At the optB88-vdW level, tetragonal Ir2RhV in P4/mmm, no. 123 (remark: without LO-TO splitting) shows a highest Γ-point phonon frequency of 216 cm^-1. According to DFT-r2SCAN, rhombohedral ordered Ge0.1Si0.9 in R3m, no. 160 (remark: without LO-TO splitting) has a highest Γ-point phonon frequency of 512 cm^-1. At the DFT-PBEsol level, Nb5VMo2 in C2 (-1.5% uniaxial strain along [100]) (remark: without LO-TO splitting) shows a highest Γ-point phonon frequency of 251 cm^-1. At the r²SCAN+rVV10 level, Si2Te3 in R-3m (on the lattice of Ge2Te3) (remark: without LO-TO splitting) shows a highest Γ-point phonon frequency of 318 cm^-1. At the DFT-PBEsol level, rhombohedral ordered NbGa0.5Al1.5 in R-3m, no. 166 (remark: without LO-TO splitting) shows a highest Γ-point phonon frequency of 541 cm^-1. According to DFT-r2SCAN, wurtzite MgTe in P6_3mc, no. 186 (remark: without LO-TO splitting) has a highest Γ-point phonon frequency of 267 cm^-1. At the DFT-r2SCAN level, tetragonal ordered CeMnSi0.25Ge0.75 in I4mm, no. 107 (remark: without LO-TO splitting) shows a highest Γ-point phonon frequency of 348 cm^-1. According to r²SCAN+D4, hexagonal CaCdOS in P6_3mc, no. 186 (remark: without LO-TO splitting) has a highest Γ-point phonon frequency of 559 cm^-1. At the DFT-PBEsol level, orthorhombic Co2Fe3Ni in Cmmm, no. 65 (remark: without LO-TO splitting) shows a highest Γ-point phonon frequency of 303 cm^-1. According to DFT-r2SCAN, rhombohedral Al2O3 in R3m, no. 160 ((0001)-plane biaxial strain: +3%) (remark: without LO-TO splitting) has a highest Γ-point phonon frequency of 756 cm^-1. When unstrained Al2O3 (corundum, R-3c) is measured, the highest zone-centre phonon is 751 cm⁻¹ (ceramic, Raman backscattering). At the DFT-PBEsol level, tetragonal Al4PtSn in P4/mmm, no. 123 (remark: without LO-TO splitting) shows a highest Γ-point phonon frequency of 338 cm^-1. According to DFT-PBEsol, orthorhombic NbNi2 in Immm, no. 71 ((001)-plane biaxial strain: +1.2%) (remark: without LO-TO splitting) has a highest Γ-point phonon frequency of 241 cm^-1. At the DFT-r2SCAN level, rhombohedral As2Ba3Cd3H3Sb in R3, no. 146 (same cell size and shape as Ba3Mg3SbAs2H3) (remark: without LO-TO splitting) shows a highest Γ-point phonon frequency of 1058 cm^-1. At the PET-MAD-S 1.6 (machine-learned potential) level, orthorhombic ordered Ta0.5Nb0.5Bi in Pmm2, no. 25 ((010)-plane biaxial strain: +1%) (remark: without LO-TO splitting) shows a highest Γ-point phonon frequency of 225 cm^-1. At the PET-OMAD-S+D3(BJ) (machine-learned potential) level, AlS in P63/mmc (remark: without LO-TO splitting) shows a highest Γ-point phonon frequency of 509 cm^-1. According to DFT-r2SCAN, YScIn2N4 in I4/mmm (remark: without LO-TO splitting) has a highest Γ-point phonon frequency of 497 cm^-1. According to DFT-PBEsol, SrMg2TeO6 in R-3 (remark: without LO-TO splitting) has a highest Γ-point phonon frequency of 720 cm^-1. According to PET-OMat-S (machine-learned potential), trigonal CSc2 in P-3m1, no. 164 ((0001) in-plane biaxial strain of +1%, no out-of-plane cell relaxation) (remark: without LO-TO splitting) has a highest Γ-point phonon frequency of 436 cm^-1. According to DFT-r2SCAN, tetragonal MnNb4 in I4/m, no. 87 ((001)-plane biaxial strain: +2%) (remark: without LO-TO splitting) has a highest Γ-point phonon frequency of 243 cm^-1. According to PET-OMAD-S+D3(BJ) (machine-learned potential), Sc5CuS8 in F-43m (remark: without LO-TO splitting) has a highest Γ-point phonon frequency of 394 cm^-1. According to PET-MAD-S 1.6 (machine-learned potential), rhombohedral CsNS3 in R3m, no. 160 (same cell size and shape as FrNS3) (remark: without LO-TO splitting) has a highest Γ-point phonon frequency of 846 cm^-1. At the DFT-r2SCAN level, TiBiSe2 in P-6m2 (remark: without LO-TO splitting) shows a highest Γ-point phonon frequency of 328 cm^-1. At the DFT-r2SCAN level, rhombohedral InSbSe2 in R-3m, no. 166 (remark: without LO-TO splitting) shows a highest Γ-point phonon frequency of 146 cm^-1. At the DFT-HSE06 level, trigonal BiCuIn2Sn in P3m1, no. 156 (remark: without LO-TO splitting) shows a highest Γ-point phonon frequency of 150 cm^-1. At the DFT-PBEsol level, orthorhombic F2HNa3 in Immm, no. 71 (ε_[001] = -0.8%, uniaxial) (remark: without LO-TO splitting) shows a highest Γ-point phonon frequency of 790 cm^-1. According to DFT-PBEsol, Cu2In3 in P-3m1 (remark: without LO-TO splitting) has a highest Γ-point phonon frequency of 167 cm^-1. At the PET-MAD-S 1.6 (machine-learned potential) level, CsIrS2 in R-3m (remark: without LO-TO splitting) shows a highest Γ-point phonon frequency of 330 cm^-1. At the DFT-PBEsol level, InGa2AlAs4 in I-42m (remark: without LO-TO splitting) shows a highest Γ-point phonon frequency of 362 cm^-1. According to DFT-PBEsol, monoclinic ordered Mg0.5Cd0.5Se in P2_1/m, no. 11 (remark: without LO-TO splitting) has a highest Γ-point phonon frequency of 311 cm^-1. At the rVV10 level, monoclinic GePbSe2Sn2Te2 in Pm, no. 6 ((001)-plane biaxial strain: +1.6%) (remark: without LO-TO splitting) shows a highest Γ-point phonon frequency of 173 cm^-1. At the DFT-HSE06 level, tetragonal AuPt2Zn in I-4m2, no. 119 (remark: without LO-TO splitting) shows a highest Γ-point phonon frequency of 175 cm^-1. According to DFT-PBEsol, tetragonal Al2LaSc in P4/mmm, no. 123 (remark: without LO-TO splitting) has a highest Γ-point phonon frequency of 256 cm^-1.